Calculated properties

PBEsol gives ordered PbS0.5Se0.5 (R-3m, No. 166) an atomic volume of 27.1 Å³ per atom. HSE06@PBE gives ordered Ga0.375Al0.625N (Cm, No. 8) ((001)-plane biaxial strain: -1.5%, cell clamped out of plane) a calculated smallest valence-to-conduction band gap at the same k-point of 4.842 eV. PBE predicts that CoAg2Al5 (P-3m1, No. 164) (under uniaxial strain of -0.8% in the [0001] direction) has an electronic density of states near the Fermi level (within about 0.2 eV) of 0.453 states/eV per atom, a DOS spin polarization near EF of -3.71 %, a largest atomic spin magnetic moment of 0.673 Bohr magnetons, an E(ε) − E(0) of 0.390 meV per atom and an applied uniaxial stress (σ > 0 for tension) of -0.945 GPa. PBE+D3 gives K4Cl3Br (R-3m) (+3% biaxial strain in the (0001) plane) a calculated smallest valence-to-conduction band gap at the same k-point of 4.433 eV. PBE gives fergusonite YNbO4 (C2/c, No. 15) an atomic volume of 12.6 Å³ per atom. Experimentally, YNbO4 (C2/c) has a volume of 12.36 Å³/atom (diffraction). PBE+D3(BJ) predicts that VPtS2Se2 (C2/m) (+2% uniaxial strain along [001]) has an a-axis length of 11.93 angstrom, a b of 3.452 angstrom, a c-axis length of 6.249 angstrom, a ρ of 6.864 g cm⁻³, a mean nearest-neighbor separation of 2.424 angstrom and a shortest bond length from Pt to its first coordination sphere of 2.391 angstrom. PBEsol gives rock-salt SnP (Fm-3m, No. 225) an atomic volume of 21.0 Å³ per atom. PBE predicts that a free-standing 2D crystal of TiSSe (remark: doubtful) has a vacuum work function of 5.46 eV. PBE gives orthorhombic tridymite (SiO2) (C2221, No. 20) (under uniaxial strain of +2% in the [001] direction) an a-axis length of 5.088 angstrom, a b of 8.846 angstrom, a c-axis length of 8.564 angstrom, a ρ of 2.071 g cm⁻³, a mean nearest-neighbor separation of 1.620 angstrom and a shortest bond length from Si to its first coordination sphere of 1.616 angstrom. In the lab, SiO2 (C2221) shows a = 5.034, b = 8.755, c = 8.212 Å (diffraction, on the paper's own axes). In the lab, unstrained SiO2 (α-tridymite, C2221) shows a density of 2.26 g/cm³ (natural mineral). PBEsol gives Pb2GeS2Se (P3m1) a mh* (harmonic average over directions) of 0.179 m_e. PBEsol gives K2NiF4-type Sr2MoO4 an a-axis length of 3.875 angstrom, a c-axis length of 12.80 angstrom, a ρ of 5.790 g cm⁻³, a mean nearest-neighbor separation of 2.115 angstrom, a shortest bond length from Mo to its first coordination sphere of 1.938 angstrom and a maximum first-shell bond length around molybdenum of 2.096 angstrom. As measured, it has a = 3.918, c = 12.854 Å (powder X-ray diffraction). PBE predicts that CsBa2AsBr2 (P-6m2, No. 187) (under biaxial strain of +0.75% in the (0001) plane) has an a-axis length of 4.754 angstrom, a c-axis length of 13.06 angstrom, a ρ of 4.171 g cm⁻³, a mean nearest-neighbor separation of 3.453 angstrom, a shortest bond length from As to its first coordination sphere of 3.297 angstrom and a maximum first-shell bond length around arsenic of 3.297 angstrom. PW91 predicts that MnZnS2 (Cm, No. 8) (remark: doubtful: it includes the strain energy of another functional's geometry) has a formation energy of -0.87 eV per atom. r2SCAN+rVV10 predicts that Zn4WO7 (F-43m, No. 216) has a calculated smallest valence-to-conduction band gap at the same k-point of 3.162 eV. RPBE predicts that PbHgS2 (R3m) has a calculated energy band gap of 0.72 eV. r²SCAN gives cassiterite (SnO2) (under biaxial strain of -0.75% in the (110) plane) a lowest optical phonon frequency at Γ (imaginary shown as negative) of 107.9 cm⁻¹. PBE gives hcp Mg an electronic density of states near the Fermi level (within about 0.2 eV) of 0.371 states/eV per atom and an average band velocity magnitude at EF of 10.61 10⁵ m/s. PBE+U gives Mn2V2CrO8 (Cmce, No. 64) an a-axis length of 6.374 angstrom, a b of 11.96 angstrom and a c-axis length of 8.486 angstrom. PBE predicts that Sr3CdIrO6 (R-3c, No. 167) has a largest atomic spin magnetic moment of 0.536 Bohr magnetons. PBE predicts that Co (Fd-3m, No. 227) has a net spin moment of 1.69 μ_B/atom. As measured, Co (P63/mmc) has a saturation moment per atom of 1.7 μB (bulk). PBE+U predicts that K2Ti2MnO7 (P21212) has a largest atomic spin magnetic moment of 3.010 Bohr magnetons. PBE gives ordered In0.4Ga0.6P0.2Sb0.8 (R3m, No. 160) an a-axis length of 4.423 angstrom, a c-axis length of 54.37 angstrom, a ρ of 5.176 g cm⁻³ and a mean nearest-neighbor separation of 2.645 angstrom. MS2 predicts that TiAlAs (Fdd2, No. 43) (under biaxial strain of +1.2% in the (001) plane) has an electronic density of states near the Fermi level (within about 0.2 eV) of 0.340 states/eV per atom. optB88-vdW predicts that LaRu2Cd2B (P4/mmm) has an atomic volume of 18.9 Å³ per atom. PET-OMat-S (machine-learned potential) gives ZrIr4Ga (F-43m) a lowest optical phonon frequency at Γ (imaginary shown as negative) of -104.1 cm⁻¹. HSE06 predicts that TaVO5 (Pnma, No. 62) (under biaxial strain of -3.6% in the (001) plane) has a calculated smallest valence-to-conduction band gap at the same k-point of 3.501 eV. PBEsol gives ordered Mg0.4Hg0.6Te (Imm2, No. 44) (+1.5% shear deformation between [100] and [010]) a mean nearest-neighbor separation of 2.798 angstrom, a shortest bond length from Te to its first coordination sphere of 2.786 angstrom and a maximum first-shell bond length around tellurium of 2.827 angstrom. PBE gives Si7C3 (R3m, No. 160) ((0001)-plane biaxial strain: +1.5%, cell clamped out of plane) a mean nearest-neighbor separation of 2.002 angstrom, a shortest bond length from C to its first coordination sphere of 1.908 angstrom and a maximum first-shell bond length around carbon of 1.999 angstrom. PBEsol gives zinc-blende CdSe (F-43m) (-0.75% biaxial strain in the (111) plane) an E(ε) − E(0) of 1.047 meV per atom and an average of the two in-plane principal stresses (tension taken as positive) of -0.649 GPa. SevenNet-l3i5 (machine-learned potential) predicts that Na2ZnTaO4 (P-6m2) has an incompressibility of 63 GPa. r²SCAN gives In2BN3 (P63mc) an atomic volume of 12.4 Å³ per atom. WC gives MoVTe4 (P-6m2, No. 187) a net spin moment of 0.15 μ_B/atom.